We ran r2SCAN+U on AgNiOsO₄ [P2/m] and found that its volume per atom is 14.0 Å^3/atom. We ran r2SCAN on Hg2Pt3O8 [C2/m] (no spin) and found that its volume per atom is 12.3 Å^3/atom. When FeSb [Pnma] (no spin) is calculated with r2SCAN, the volume per atom is 16.6 Å^3/atom. When CuBr [Cmcm] is calculated with r2SCAN+D4, the volume per atom is 21.2 Å^3/atom. Experiment gives CuBr (F-43m) a volume of 23.09 Å³/atom (diffraction). We ran r2SCAN on ZnCrVO₄ [Imma] and found that its volume per atom is 10.3 Å^3/atom. We ran PBE on CsNbN₂ [P4₁2₁2] and found that its volume per atom is 21.8 Å^3/atom. When K₃Ag₃P₂ [R-3m] is calculated with r2SCAN, the volume per atom is 26.4 Å^3/atom. When BaRhO₃ [Pnma] (no spin) is calculated with PBE, the volume per atom is 15.0 Å^3/atom. Measurements on BaRhO3 (P63/mmc) find a volume of 13.78 Å³/atom (diffraction). We ran r2SCAN on Ra₂BaWO₆ [R-3] and found that its volume per atom is 17.6 Å^3/atom. When KB2H7 [C2] is calculated with PBE, the volume per atom is 12.0 Å^3/atom. We ran r2SCAN on Er₂CdGe₂ [P4/mbm] and found that its volume per atom is 21.6 Å^3/atom. When YNb₂Si₂ [P4/mbm] is calculated with r2SCAN, the volume per atom is 17.7 Å^3/atom. When CuBeAlSe₃ [C222] (no spin) is calculated with HSE06, the volume per atom is 20.2 Å^3/atom. We ran r2SCAN on MgIn₂SiP₄ [I-42m] and found that its volume per atom is 23.2 Å^3/atom. We ran PBE on NaSrP [P6₃mc] and found that its volume per atom is 25.7 Å^3/atom. We ran r2SCAN+rVV10 on Cs2Cu2HfTe4 [C222] and found that its volume per atom is 32.9 Å^3/atom.